DFT results

W₅Te₈ (tungsten telluride) in C2/m, monoclinic by r2SCAN -> cell parameter a 12.53 Å, unit cell dimension b 7.775 Å, c-axis length 8.913 Å, ρ 10.27 g/cm³, nearest-neighbor distance averaged over all atoms 2.683 Å, β (conventional cell) 133.8 deg
Al₂HgPo₄ in I4̄, tetragonal, (001) biaxial strain, ε = +1% by r2SCAN -> total energy per atom referenced to zero strain 0.643 meV atom⁻¹, avg. in-plane stress (+ = tension) 0.309 GPa
Cd₃MgS₂Se₂ in R3m, rhombohedral by PBEsol+D3(BJ) -> heat of formation -0.76 eV/atom
Ba-La-Pt compound BaLa₂Pt in R3̄m, rhombohedral by PBEsol -> minimum optical phonon frequency ω_min at the Γ point (imaginary modes negative) 25.15 1/cm
Sn₂Sb₂Te₃S₂ in Cm, monoclinic by r2SCANh -> calculated smallest valence-to-conduction band gap at the same k-point 0.665 eV
CaPbCu4O6 in Pmm2 by r2SCAN -> heat of formation -1.19 eV/atom
PbRhO₃ (lead rhodium oxide) in P6₃/mmc, hexagonal by LDA -> DOS within ~0.2 eV of EF 0.548 states/eV per atom
Pd-Al compound Pd₈Al in I4/mmm, tetragonal by mBEEF -> DOS within ~0.2 eV of EF 1.011 states/eV per atom
Pb₃P₂O₈ in C2/m, monoclinic by TM -> calculated electronic band gap 3.40 eV
MoBr₄ (molybdenum tetrabromide) in C2/m, monoclinic, under uniaxial strain of +1.6% in the [001] direction, other dimensions fixed by r2SCAN+rVV10 -> calculated electronic band gap 0.00 eV
Au-Ag-Ga compound AuAgGa₂ in Cmcm, orthorhombic, fixed AuZnGa₂ cell by HSE06 -> calculated electronic band gap 0.00 eV
Ba-Sn-Al compound Ba₂SnAl in R3m, rhombohedral by PET-OMat-S (machine-learned potential) -> heat of formation -0.36 eV/atom
MoIrCu4 in F-43m by HSE06 -> DOS within ~0.2 eV of EF 0.544 states/eV per atom
Ba₂ScTaO₆ (barium scandium tantalum oxide) in P4/mmm, tetragonal, uniaxially strained by -0.5% along [001] by LDA -> total energy per atom referenced to zero strain 0.349 meV atom⁻¹, tension-positive uniaxial stress -1.344 GPa
WMoSe₄ (tungsten molybdenum selenide) in Amm2, orthorhombic by SevenNet-0+D3(BJ) (machine-learned potential) -> atomic volume 20.1 A^3/atom
Li₂YbErF₈ (lithium ytterbium erbium fluoride) in I4̄, tetragonal by HSE06 (remark: 4f levels left out) -> calculated electronic band gap 7.97 eV
SrCaZnP2 in Cmc21, -1% biaxial strain in the (001) plane by HSE06 -> calculated electronic band gap 1.63 eV
UFe₂Si₂ (uranium iron silicide) in I4/mmm, tetragonal by PBEsol -> ρ 9.665 g/cm³, nearest-neighbor distance averaged over all atoms 2.393 Å, cell parameter a 3.904 Å, c-axis length 9.152 Å, mean Fe-site bond distance (CN = 4) 2.239 Å; vs lab value: a = 3.945 Å
Ti-W-Al compound TiW₂Al₅ in P4/mmm, tetragonal by r2SCAN -> reflectance (589 nm) 53.61 %, optical constant n at 589 nm 4.398, extinction coefficient κ (λ = 589 nm) 2.963, optical constant n at 193 nm 2.268, extinction coefficient κ (λ = 193 nm) 2.557
Zr-Ti-Co compound ZrTiCo₂ in Fm3̄m, cubic, (111) biaxial strain, ε = -0.8% by N12 -> net magnetic moment μ 0.25 μ_B/atom
AlSnCo₂Ir₂Hf₂ in P4̄m2, tetragonal by PBEsol -> atomic volume 15.3 A^3/atom
Cu₂YLaCa₂Se₆ in Pm, monoclinic by PBEsol -> heat of formation -1.51 eV/atom
Rb₂AgCrI₆ (rubidium silver chromium iodide) in P3̄m1, trigonal by r2SCAN0 -> net magnetic moment μ 0.30 μ_B/atom
Au-Ag compound Au₈Ag₃ in C2/m, monoclinic, (001) biaxial strain, ε = +3% by r2SCAN -> atomic volume 17.7 A^3/atom